First-principles data

compound  symmetry  system  method  remark  result  expt.
tetragonal Ti2Co2Ag  P4/mbm  -  DFT (LDA)  -  average volume per atom 13.1 Å^3/atom  -
nickel orthosilicate spinel  -  +3% biaxial strain in the (001) plane  hybrid DFT (HSE06)  -  magnetic moment per atom 0.57 μ_B/atom  -
ZnWO4  P2/c  at 20 GPa  hybrid DFT (HSE06)  -  theoretical lowest direct band-gap energy E_dir 4.481 eV  -
tetragonal YTaGe  I4/mmm  -  DFT-PBEsol  -  ΔHf -0.63 eV atom⁻¹  -
In4PN2Sb  I-4  -  DFT (r2SCAN)  -  mass density 6.105 g/cm3; average nearest-neighbor distance 2.322 Å; cell length a 5.663 Å; unit-cell parameter c 10.86 Å; N-site bond length averaged over the 4 nearest neighbours 2.209 Å  -
rhombohedral Ge5Si8C  R3m  -  DFT-PBEsol  -  average volume per atom 19.6 Å^3/atom  -
orthorhombic Ti4NbW3Cu4  Amm2  -  HSE12s  -  electronic density of states near the Fermi level (within about 0.4 eV) 0.540 states/eV per atom  -
TaTiCo3Cu  R3m  -  hybrid DFT (HSE06)  -  theoretical bandgap energy 0.00 eV  -
Ir3Fe3Cu2  Cmmm  -3.6% biaxial strain in the (001) plane  DFT-PBEsol  -  cell length a 6.843 Å; lattice parameter b 7.260 Å; unit-cell parameter c 3.870 Å; mass density 15.05 g/cm3; average nearest-neighbor distance 2.470 Å; d_min(Cu–first shell) 2.494 Å  -
tetragonal CaTiIrAl  P4/nmm  -1.5% biaxial strain in the (110) plane  SCAN+rVV10  doubtful: the average over energy may be far from the value at the Fermi level itself, and can even change the other way  electronic density of states near the Fermi level (within about 0.2 eV) 0.295 states/eV per atom  -
corundum-type Mg4Ta2O9  P-3c1  +3% biaxial strain in the (11-20) plane, other dimensions held  DFT-PBEsol  doubtful  mh* (harmonic average over directions) 1.230 mₑ  -
monoclinic Cu4Ge2TeSSe4  Cm  -2% biaxial strain in the (010) plane  PET-OMat-S (machine-learned potential)  -  E_strain 5.771 meV atom⁻¹; mean in-plane stress σ∥ (positive = tensile) -2.045 GPa  -
orthorhombic Sn6SiGe3  Imm2  at 1 GPa  DFT (r2SCAN)  -  cell length a 4.329 Å; lattice parameter b 4.356 Å; unit-cell parameter c 30.96 Å; mass density 5.452 g/cm3; average nearest-neighbor distance 2.619 Å; d_min(Si–first shell) 2.508 Å  -
orthorhombic Cu2GeSe3 (copper germanium selenide)  Cmc21  -1% biaxial strain in the (010) plane  hybrid DFT (HSE06)  -  average volume per atom 21.6 Å^3/atom  unstrained Cu2GeSe3 (Cc): volume 21.48 Å³/atom (293 K, diffraction)
Ni2AgCu6Sn3  Imm2  at 20 GPa  DFT-PBEsol  -  average volume per atom 12.5 Å^3/atom  -
rhombohedral AsSe2  R-3m  -  DFT (LDA)  -  average volume per atom 21.8 Å^3/atom  -